* thallium hexachloroplatinate (Tl2PtCl6) [Fm-3m]: hybrid DFT (HSE06) calculated width of the largest electronic gap close to E$_{F}$ 3.032 eV, calculated occupied-unoccupied gap 3.032 eV
* Na2GeO3 [Cm], neutral O interstitial, 36-atom cell: DFT (r2SCAN) calculated width of the largest electronic gap close to E$_{F}$ 2.849 eV, calculated occupied-unoccupied gap 2.849 eV
* monoclinic Mg$_{2}$Hg$_{5}$Te$_{7}$ [Cm], Sb replacing Hg ($\mathrm{Sb_{Hg}}$) (site 1 of 5), sublattice concentration 1/15: hybrid DFT (HSE06) calculated width of the largest electronic gap close to E$_{F}$ 0.332 eV, calculated occupied-unoccupied gap 0.000 eV
* kesterite Cu2ZnGeS4 [I-4], W substituting for Ge, 1 in 4: r2SCAN+D3(BJ) calculated width of the largest electronic gap close to E$_{F}$ 0.359 eV, calculated occupied-unoccupied gap 0.359 eV [lab value: undoped Cu2ZnGeS4 (I-4): band gap = 2.11 eV (10 K, optical transmission)]
* Na2CdGeSe4 [I-4], neutral Na-on-Cd antisite, 32-atom cell: DSH (remark: doubtful: the k-mesh, or the interpolation on it, may be too coarse) calculated width of the largest electronic gap close to E$_{F}$ 2.727 eV
* kesterite Cu2ZnSnSe4 [I-4]: HISS (remark: doubtful) calculated width of the largest electronic gap close to E$_{F}$ 1.414 eV [lab value: band gap = 1.0 eV (tetragonal)]
* orthorhombic SrLaAgS$_{2}$Te [Cmcm]: r2SCANh calculated width of the largest electronic gap close to E$_{F}$ 1.966 eV, calculated occupied-unoccupied gap 1.966 eV
* tetragonal ZnGa$_{2}$Se$_{4}$ [P-42m], Hg replacing Ga ($\mathrm{Hg_{Ga}}$), sublattice concentration 1/8: WC calculated width of the largest electronic gap close to E$_{F}$ 0.994 eV, calculated occupied-unoccupied gap 0.000 eV [lab value: undoped ZnGa2Se4 (phase not stated): band gap = 2.2 eV (298 K, approximate value)]
* ramsdellite TiO$_{2}$ [Pnma]: hybrid DFT (HSE06) calculated width of the largest electronic gap close to E$_{F}$ 4.136 eV, calculated occupied-unoccupied gap 4.136 eV [lab value: TiO2 (phase not stated): band gap = 3.03 eV (0 K)]
* cubic Cs$_{2}$MnCl$_{6}$ [Fm-3m]: DSH (remark: doubtful) calculated width of the largest electronic gap close to E$_{F}$ 3.668 eV
* orthorhombic Mg$_{2}$PdO$_{4}$ [Cmmm], Ir replacing Pd ($\mathrm{Ir_{Pd}}$), sublattice concentration 1/4: DFT (r2SCAN) calculated width of the largest electronic gap close to E$_{F}$ 0.366 eV, calculated occupied-unoccupied gap 0.366 eV
* monoclinic ordered In$_{0.625}$Al$_{0.375}$P [Cm], Ge replacing P ($\mathrm{Ge_{P}}$) (site 1 of 8), sublattice concentration 1/16: hybrid DFT (HSE06) (remark: doubtful) calculated width of the largest electronic gap close to E$_{F}$ 1.347 eV, total spin moment m$_{s}$ of the cell 0.000 Bohr magnetons, largest single-site spin moment (m$_{max}$) 0.000 Bohr magnetons
* orthorhombic perovskite ScAlO$_{3}$, C replacing O ($\mathrm{C_{O}}$) (site 1 of 2), with 8.33% carbon: DFT-PBEsol calculated width of the largest electronic gap close to E$_{F}$ 1.874 eV, calculated occupied-unoccupied gap 0.083 eV
* BaLa2Te4 [Cmcm], As substituting for Te (next to 2 Ba and 2 La), 1 in 16: HSEsol calculated width of the largest electronic gap close to E$_{F}$ 0.720 eV, calculated occupied-unoccupied gap 0.720 eV, total spin moment m$_{s}$ of the cell 1 Bohr magnetons, largest single-site spin moment (m$_{max}$) 0.560 Bohr magnetons
* MoOBr4 [I4], neutral Br interstitial, 30-atom cell: hybrid DFT (HSE06) calculated width of the largest electronic gap close to E$_{F}$ 0.377 eV, calculated occupied-unoccupied gap 0.365 eV, total spin moment m$_{s}$ of the cell 1 Bohr magnetons, largest single-site spin moment (m$_{max}$) 0.453 Bohr magnetons
* fergusonite LuNbO$_{4}$, Br replacing O ($\mathrm{Br_{O}}$) (4-fold site), sublattice concentration 1/16: hybrid DFT (HSE06) calculated width of the largest electronic gap close to E$_{F}$ 3.058 eV, calculated occupied-unoccupied gap 1.714 eV, total spin moment m$_{s}$ of the cell 1 Bohr magnetons, largest single-site spin moment (m$_{max}$) 0.482 Bohr magnetons
* monoclinic Pb$_{5}$Sn$_{2}$S$_{5}$Se$_{2}$ [Cm], neutral S vacancy ($\mathrm{V_{S}}$) (site 5 of 5), 42 atoms/cell: HISS+SOC calculated width of the largest electronic gap close to E$_{F}$ 0.376 eV, calculated occupied-unoccupied gap 0.376 eV
* In3Ga4AlN8 [Pm], neutral In interstitial, 32-atom cell: DFT-PBEsol calculated width of the largest electronic gap close to E$_{F}$ 0.835 eV, calculated occupied-unoccupied gap 0.000 eV
* orthorhombic Cu$_{2}$ZnSiS$_{4}$, I replacing S ($\mathrm{I_{S}}$) (site 1 of 3), with 12.5% iodine: hybrid DFT (HSE06) calculated width of the largest electronic gap close to E$_{F}$ 1.080 eV, calculated occupied-unoccupied gap 0.514 eV, total spin moment m$_{s}$ of the cell 1 Bohr magnetons, largest single-site spin moment (m$_{max}$) 0.263 Bohr magnetons [lab value: undoped Cu2ZnSiS4 (orthorhombic, wurtzite-derived, Pmn21): band gap = 2.94 eV]
* PbSn3Te4 [Cmmm]: hybrid DFT (HSE06) calculated width of the largest electronic gap close to E$_{F}$ 0.305 eV, calculated occupied-unoccupied gap 0.305 eV
* Ga2BP3 [P3m1]: DD-r2SCANH calculated width of the largest electronic gap close to E$_{F}$ 1.658 eV, calculated occupied-unoccupied gap 1.658 eV
* rhombohedral Cd$_{6}$ZnS$_{4}$Se$_{3}$ [R3m]: hybrid DFT (HSE06) calculated width of the largest electronic gap close to E$_{F}$ 1.645 eV, calculated occupied-unoccupied gap 1.645 eV
* ilmenite NiTiO$_{3}$ [R-3], Mo replacing Ti ($\mathrm{Mo_{Ti}}$), with 7.14% molybdenum: r2SCAN0 (remark: not the ground state; doubtful) calculated width of the largest electronic gap close to E$_{F}$ 2.866 eV, calculated occupied-unoccupied gap 2.866 eV, total spin moment m$_{s}$ of the cell 26 Bohr magnetons, largest single-site spin moment (m$_{max}$) 1.759 Bohr magnetons
* monoclinic WO$_{3}$ [P2$_{1}$/c], Sc replacing W ($\mathrm{Sc_{W}}$) (site 1 of 2), sublattice concentration 1/8: AM05 calculated width of the largest electronic gap close to E$_{F}$ 1.311 eV, calculated occupied-unoccupied gap 0.000 eV [lab value: undoped WO3 (P21/c): band gap = 2.8 eV (approximate)]